Computed values

When orthorhombic MnRuP (space group Pnma, orthorhombic) is calculated with DFT (PBE), the lattice constant a is 6.078 Å, the lattice constant b is 3.738 Å and the lattice constant c is 7.026 Å.

We ran r2SCAN meta-GGA on In3GaN4 (space group Pm) and found that its lattice constant a is 5.591 Å, its lattice constant b is 3.447 Å, its lattice constant c is 6.004 Å, its density is 6.749 g/cm³, its mean distance to the nearest neighbour is 2.052 Å and its β of the conventional cell is 90.09 °.

When orthorhombic NiAuSn8 (space group C222, orthorhombic) (+3% (001) biaxial strain) is calculated with DFT (PBEsol), the lattice constant a is 6.592 Å, the lattice constant b is 11.77 Å, the lattice constant c is 6.284 Å, the density is 8.210 g/cm³, the mean distance to the nearest neighbour is 2.734 Å and the shortest distance from Au to its first shell of neighbours is 2.868 Å.

When trigonal NaAgCl2 (space group P3m1, trigonal) is calculated with r2SCAN meta-GGA, the lattice constant a is 3.957 Å, the lattice constant c is 19.08 Å, the density is 3.885 g/cm³ and the mean distance to the nearest neighbour is 2.781 Å.

We ran DFT (PBE) on trigonal MnZnOTe (space group P3m1, trigonal) and found that its lattice constant a is 3.911 Å, its lattice constant c is 6.244 Å, its density is 5.298 g/cm³, its mean distance to the nearest neighbour is 2.193 Å, its shortest distance from Te to its first shell of neighbours is 2.569 Å and its longest distance from Te to its first shell of neighbours is 2.803 Å.

We ran PBE+U on Ca3Gd2Al9 (space group R3m) and found that its lattice constant a is 5.596 Å and its lattice constant c is 34.20 Å.

When rhombohedral CdHgTe2 (space group R3m, rhombohedral) is calculated with DFT (PBEsol), the lattice constant a is 4.604 Å, the lattice constant c is 22.50 Å, the density is 6.853 g/cm³ and the mean distance to the nearest neighbour is 2.815 Å.

When hexagonal Nb2CP (space group P63/mmc, hexagonal) is calculated with r2SCAN meta-GGA, the lattice constant a is 3.305 Å, the lattice constant c is 11.54 Å, the density is 6.962 g/cm³ and the mean distance to the nearest neighbour is 2.315 Å. In experiments on it, a = 3.28, c = 11.5 Å (powder) and the density is 7.09 g/cm³ (theoretical density from lattice parameters).

When triclinic YIn2Ga9N12 (space group P1, triclinic) (-3% (010) biaxial strain) is calculated with DFT (PBE), the lattice constant a is 6.133 Å, the lattice constant b is 6.746 Å, the lattice constant c is 8.283 Å, the density is 6.186 g/cm³, the mean distance to the nearest neighbour is 1.960 Å and the shortest distance from In to its first shell of neighbours is 2.090 Å.

When Cd4SSeTe2 (space group Pm) is calculated with DFT (PBEsol), the lattice constant a is 7.200 Å, the lattice constant b is 4.400 Å, the lattice constant c is 7.609 Å, the density is 5.620 g/cm³, the mean distance to the nearest neighbour is 2.624 Å and the β of the conventional cell is 90.04 °.

We ran DFT (PBEsol) on rhombohedral Zn5S4Se (space group R3m, rhombohedral) and found that its lattice constant a is 3.827 Å, its lattice constant c is 47.01 Å, its density is 4.461 g/cm³ and its mean distance to the nearest neighbour is 2.332 Å.

We ran PBE+U on Lu2Fe2O5 (space group Pbam) and found that its lattice constant a is 5.988 Å, its lattice constant b is 8.981 Å and its lattice constant c is 3.958 Å.

We ran DFT (PBEsol) on hexagonal WO3 (space group P6/mmm) (at 6 GPa) and found that its lattice constant a is 7.323 Å, its lattice constant c is 3.777 Å, its density is 6.583 g/cm³, its mean distance to the nearest neighbour is 1.890 Å, its shortest distance from W to its first shell of neighbours is 1.889 Å and its longest distance from W to its first shell of neighbours is 1.891 Å. When WO3 (P21/c) at ambient pressure is measured, the density is 7.16 g/cm³. When WO3 (P6/mmm) at ambient pressure is measured, a = 7.298, c = 3.899 Å (powder, diffraction).

When orthorhombic LaCoIn2 (space group Cmcm, orthorhombic) is calculated with DFT (PBE), the lattice constant a is 4.314 Å, the lattice constant b is 17.38 Å and the lattice constant c is 10.01 Å.

When orthorhombic VW3 (space group Cmmm, orthorhombic) is calculated with DFT (PBEsol), the lattice constant a is 3.112 Å, the lattice constant b is 4.435 Å, the lattice constant c is 8.720 Å, the density is 16.62 g/cm³, the mean distance to the nearest neighbour is 2.649 Å and the shortest distance from W to its first shell of neighbours is 2.629 Å.

We ran DFT-LDA on a sheet of Nb2CS2 and found that its lattice constant a is 3.225 Å, its mean distance to the nearest neighbour is 2.313 Å, its height between the outermost atoms is 5.621 Å, its shortest distance from S to its first shell of neighbours is 2.474 Å and its longest distance from S to its first shell of neighbours is 2.474 Å.